{"formula": "C15 NbCr2", "xc": "r2SCAN+rVV10", "near-Fermi-level density of states (DOS, window half-width ≈ 0.4 eV) [states/eV per atom]": 1.018}
{"formula": "NbNS", "sg": "P21/c, #14", "xc": "DFT (LDA)", "near-Fermi-level density of states (DOS, window half-width ≈ 0.4 eV) [states/eV per atom]": 0.346}
{"formula": "Sr-Y-Al compound SrY2Al9", "sg": "R-3m, #166", "case": "cell parameters taken from LaY2Al9", "xc": "DFT-PBEsol", "near-Fermi-level density of states (DOS, window half-width ≈ 0.4 eV) [states/eV per atom]": 0.464}
{"formula": "zirconium niobium titanium germanide (ZrNbTi2Ge2)", "sg": "I4mm, #107", "xc": "hybrid DFT (HSE06)", "near-Fermi-level density of states (DOS, window half-width ≈ 0.4 eV) [states/eV per atom]": 0.602, "Γ-point frequency of the computational cell's topmost phonon branch [cm^-1]": 367.7, "formation energy referenced to the I4/mmm phases of NbTiGe and ZrTiGe [meV per atom]": -2.257}
{"formula": "fluorite-type LaH2", "sg": "Fm-3m", "measured": "LaH2 (Fm-3m): plasma energy = 3.88 eV (film, ellipsometry)", "xc": "optPBE-vdW", "near-Fermi-level density of states (DOS, window half-width ≈ 0.4 eV) [states/eV per atom]": 0.329, "orientationally averaged unscreened plasma frequency [eV]": 3.788, "mean ρ0 × λ over crystal directions [10⁻¹⁶ Ω m²]": 17.40}
{"formula": "Mo-Fe compound MoFe4", "sg": "Fmmm, #69", "xc": "DFT-PBEsol", "remark": "doubtful: it relaxed to a cell whose proportions differ from the given one's by over 8%", "near-Fermi-level density of states (DOS, window half-width ≈ 0.4 eV) [states/eV per atom]": 0.852, "spin polarisation in the vicinity of the Fermi level [%]": 13.83, "maximum spin magnetic moment on a single atom [Bohr magnetons]": 2.430}
{"formula": "La-Y-Au-Cd compound La5YAu4Cd2", "sg": "I4mm, #107", "case": "cell parameters taken from La5YAu4Zn2", "xc": "OFR2", "near-Fermi-level density of states (DOS, window half-width ≈ 0.4 eV) [states/eV per atom]": 0.898}
{"formula": "TaNbWZn", "sg": "I4/mmm", "xc": "optB88-vdW", "near-Fermi-level density of states (DOS, window half-width ≈ 0.4 eV) [states/eV per atom]": 0.531}